{"compound": "C6H14N4O4S2", "space_group": "#2", "system": "2 GPa", "method": "rVV10", "mean atomic volume [A^3/atom]": 8.9, "measured": "C6H14N4O4S2 (P-1) at ambient pressure: volume = 10.37 Å³/atom (100 K, diffraction)"}
{"compound": "Sr2CaCoS6", "space_group": "#14", "system": "ISPIN = 1", "method": "GGA-PBEsol", "mean atomic volume [A^3/atom]": 20.9}
{"compound": "Ti3Ni3Si2Ge", "space_group": "#174", "method": "MACE-MPA-0 (machine-learned potential)", "lowest zone-center optical phonon frequency (negative if imaginary) [1/cm]": 118.6}
{"compound": "Rh5Sn3", "space_group": "#65", "system": "ε_biax = -1.2% in the (001) plane", "method": "r²SCAN", "length of lattice vector a [Å]": 7.258, "cell length b [Å]": 8.319, "lattice parameter c [Å]": 4.196, "mass density [g/cm³]": 11.41, "average nearest-neighbour interatomic distance [Å]": 2.688, "distance from rhodium to the closest atom in its first coordination shell [Å]": 2.614}
{"compound": "PbNiBiF", "space_group": "#129", "system": "under uniaxial strain of +1.5% in the [001] direction", "method": "HSE06", "theoretical bandgap [eV]": 0.00}
{"compound": "Ta9Nb2", "space_group": "#12", "method": "r²SCAN", "length of lattice vector a [Å]": 15.53, "cell length b [Å]": 4.669, "lattice parameter c [Å]": 5.491, "mass density [g/cm³]": 15.13, "average nearest-neighbour interatomic distance [Å]": 2.848, "conventional unit cell angle β [deg]": 90.15}
{"compound": "Fe4Ir3Ni", "space_group": "#139", "method": "SevenNet-l3i5 (machine-learned potential)", "remark": "not the ground state; doubtful: it relaxed to a cell whose proportions differ from the given one's by over 8%", "mean atomic volume [A^3/atom]": 13.4}
{"compound": "ZrFeC2", "space_group": "#129", "method": "OFR2", "electronic density of states near the Fermi level (within about 0.2 eV) [states/eV per atom]": 0.374}
{"compound": "Mn2Mo3Pt2Ni3", "space_group": "P4/mmm", "system": "-2% biaxial strain in the (110) plane", "method": "BEEF-vdW", "electronic density of states near the Fermi level (within about 0.2 eV) [states/eV per atom]": 0.869, "spin polarisation of the electronic states near the Fermi level [%]": -9.56, "maximum site-projected spin moment [Bohr magnetons]": 3.363}
{"compound": "Ta2Se5", "space_group": "#65", "method": "SevenNet-l3i5 (machine-learned potential)", "mean atomic volume [A^3/atom]": 28.8}
{"compound": "Ti2ZrSiGe5", "space_group": "#5", "method": "PET-OMAD-S (machine-learned potential)", "mean atomic volume [A^3/atom]": 16.0}
{"compound": "Cu2MnGeS4", "space_group": "I-42m", "method": "GGA-PBEsol", "total magnetic moment per atom [μB per atom]": 0.61}
{"compound": "Au2HgSiSe3Te", "space_group": "#8", "method": "sX-LDA", "theoretical minimum direct band gap [eV]": 0.205}
{"compound": "CaMgO4", "space_group": "#2", "system": "P-1 chemical order, 58% hetero-pairs", "method": "N12-SX", "theoretical bandgap [eV]": 5.87}
{"compound": "Sc2GeTe4", "space_group": "C2/m", "method": "MACE-MPA-0 (machine-learned potential)", "mean atomic volume [A^3/atom]": 29.9}
{"compound": "Zn3CuO4", "space_group": "#215", "method": "GGA-PBEsol", "spin polarisation of the electronic states near the Fermi level [%]": -87.69, "G_VRH [GPa]": 23.32, "Hill Young's modulus EH [GPa]": 66.38, "elastic stiffness c11 [GPa]": 153.9, "elastic stiffness c12 [GPa]": 139.6, "elastic stiffness c44 [GPa]": 48.48}
{"compound": "LiCu2TaSeS3", "space_group": "#5", "method": "MACE-MPA-0 (machine-learned potential)", "bulk modulus [GPa]": 23}
{"compound": "MgHg4S3Se2", "space_group": "R3m", "method": "MACE-MPA-0 (machine-learned potential)", "mean atomic volume [A^3/atom]": 27.8}
{"compound": "FrRbNaSb", "space_group": "P-3m1", "method": "GGA-PBEsol", "elastic stiffness c33 [GPa]": 12.07, "elastic stiffness c44 [GPa]": 8.04, "isotropic Poisson ratio (VRH)": 0.244, "longitudinal sound speed in the polycrystalline material [km s⁻¹]": 2.204, "aggregate shear-wave velocity VS [km s⁻¹]": 1.283, "θD from elastic constants [K]": 120.7}
{"compound": "AlMo", "space_group": "#12", "method": "HSE06", "ΔHf [eV/atom]": -0.16}
{"compound": "P3Cl14Br", "space_group": "#87", "system": "under uniaxial strain of -1% in the [110] direction", "method": "HSE06", "theoretical bandgap [eV]": 2.82}
{"compound": "MgSc2O4", "space_group": "#64", "method": "mBJ", "remark": "doubtful", "hole effective mass mh* harmonically averaged over directions [m₀]": 2.574}
{"compound": "Ca2TiSnO6", "space_group": "#225", "method": "r²SCAN+rVV10", "remark": "doubtful", "effective mass of electrons [m₀]": 2.25}
{"compound": "Ta3Pd", "space_group": "Pm-3n", "method": "GGA-PBEsol", "remark": "without LO-TO splitting", "highest-frequency Γ mode without LO–TO splitting [1/cm]": 243}